Simulation summary

When Mg₃Ge₂ (space group P4₃2₁2) is calculated with GGA-PBEsol, the atomic volume is 19.6 Å³/atom.
We ran r²SCAN on Cu₂ZnGeSe₃Te (space group Amm2) and found that its atomic volume is 23.1 Å³/atom.
When CaTiO₃ (calcium titanium trioxide) (space group R3̄) is calculated with rigid-ion Morse (force field), the atomic volume is 12.4 Å³/atom. Experimentally, CaTiO3 (Pnma) has a volume of 11.18 Å³/atom (298 K, diffraction).
When HfNi₆Sb (space group P4/mmm) is calculated with GGA-PBEsol, the atomic volume is 12.4 Å³/atom.